formula, symmetry, case, functional, remark, result, experimental value
SnSiO4, Pmn21, "(100) surface, 4.5 Å film", PBE, doubtful: the cell's symmetry or starting geometry may have kept it from a lower structure, surface energy 1.36 J/m2, -
cubic BaF₂, "Fm3̄m, cubic", -, HSE06@PBE, -, calculated widest gap near the Fermi level 8.855 eV; calculated gap between filled and empty levels 8.855 eV, band gap = 10.5 eV
NbS₂Cl₂, "C2/m, monoclinic", "freestanding sheet, 2 layers", rev-vdW-DF2, -, calculated band gap 1.46 eV, "bulk NbS2Cl2 (C2/m): band gap = 1.89 eV (single crystal, 298 K, indirect, optical absorption)"
Pt₂SSe₂Te (010) surface, "Cm, monoclinic", 3.8 Å film, r²SCAN, -, ionization potential 4.94 eV, -
HfTi₂N₃, "P3̄m1, trigonal", -, PET-OMat-S (machine-learned potential), -, volume 10.4 Å³/atom, -
CrTaO₄, "I4₁md, tetragonal", -, PBEsol, -, volume 10.7 Å³/atom, -
Zr₄CoAu, "I422, tetragonal", -, EAM (force field), -, elastic constant C44 33.27 GPa, -
Mg2Pb, P-3m1, "(10-10) surface, 5.9 Å film", r²SCAN, -, surface energy 0.52 J/m2, -
TaSnSe4, P2/m, -, optB88-vdW, -, volume 26.1 Å³/atom, -
ordered W₀.₆Mo₀.₄ (010) surface, "Fmmm, orthorhombic", 4.5 Å film, EAM (force field), -, surface energy 2.40 J/m2, -
YGe₂InTe₅, "P3m1, trigonal", -, rev-vdW-DF2, -, lattice constant a 4.276 Å; lattice constant c 17.13 Å, -
GaAl₂P₂As (010) surface, "Imm2, orthorhombic", 11.7 Å film, HSE06@PBE, -, calculated band gap 1.68 eV, -
Mg₂CdIn₂SiO₈, "Cm, monoclinic", -, rSCAN, doubtful, hole mass (harmonic mean over directions) 2.269 m_e, -
PdNiGeSi (010) surface, "P2₁/m, monoclinic", 3.4 Å film, r²SCAN, -, work function 4.73 eV, -
vulcanite (CuTe), "Pmmn, orthorhombic", "freestanding sheet, 3 layers", PW91, -, work function 4.39 eV, -
ordered W₀.₅Mo₀.₅N (112̄0) surface, "P3m1, trigonal", 8.7 Å film, PW91, -, work function 4.20 eV, -